First-principles data

| Compound | Symmetry | Functional | Formation enthalpy [eV/atom] | experiment |
|---|---|---|---|---|
| PbB2O3F2 | P31m | GGA-PBE | -2.38 | - |
| NbBr₄ | C2/m | HSE06+D3 | -0.96 | - |
| LaBe₂H₇ | C2/m | r²SCAN | -0.34 | - |
| CaFe₂O₄ | Cmc2₁ | r2SCAN+U | -2.12 | CaFe2O4 (Pnma): formation enthalpy -363.37 kcal/mol (298 K) |
| CsCl-type ScCd | - | GGA-PBE | -0.30 | - |
| Ca6NiCdSn | Immm | r²SCAN | -0.30 | - |
| Rb₃Au₇ | Cmmm | HSEsol | -0.19 | - |
| B2 LaHg | - | r²SCAN | -0.58 | - |
| AgTcCl₆ | P1̄ | r2SCAN+rVV10 | -0.86 | - |
| Li7Rh | Fm-3m | r²SCAN | 0.01 | - |
| KAgFe₂Te₄ | P2 | r²SCAN | -0.36 | - |
| GeO₂ | R32 | r²SCAN | -1.70 | GeO2 (P3121): formation enthalpy -550 kJ/mol, or -1.9 eV/atom (298 K, thermochemical tables) |
| vacancy-ordered double perovskite Rb₂SnBr₆ | - | rev-vdW-DF2 | -1.24 | - |
| MgSi₂O₃(SO₄)₂ | C2 | HSE | -2.17 | - |
| LiNiCrO₄ | Imma | r2SCAN+U | -1.77 | - |
| Li₂ReCl₆ | C2/m | r2SCAN+rVV10 | -1.35 | - |
| Li₂SeBr₆ | P3̄1m | r2SCAN+rVV10 | -0.86 | - |
| Li2CoO3 | C2/m | r²SCAN | -1.74 | - |
| KAlTe₂ | I4/mcm | r²SCAN | -0.96 | - |
| Cs₂Rb₂IrO₄ | C2/m | r²SCAN | -1.34 | - |
| BaAu₂P₄ | C222 | r²SCAN | -0.52 | - |
| LaRhGe | P4/nmm | GGA-PBE | -0.86 | - |
| Gd3YSbAs3 | Pm-3m | r²SCAN | -1.61 | - |
| MnPtF₆ | R3̄ | HSE | -2.05 | - |
| PbReO₃ | R3̄c | r²SCAN | -1.38 | - |
| CsK2Cu2Cl7 | Cmce | r2SCAN+rVV10 | -1.58 | - |
| K2PdRhF6 | P4/m | r²SCAN | -2.11 | - |
| Hf₂TcOs | Fm3̄m | GGA-PBEsol | -0.57 | - |
| AlB2-type UB₂ | - | r²SCAN | -0.60 | formation enthalpy -164.43 kJ/mol (298 K) |
| Pr₃Au₅In | P6₃/mcm | r²SCAN | -0.78 | - |
| Tl₃BiSe₃ | R3m | r2SCAN+rVV10 | -0.41 | - |
| Na₂SrTiO₄ | I4̄2m | r²SCAN | -2.71 | - |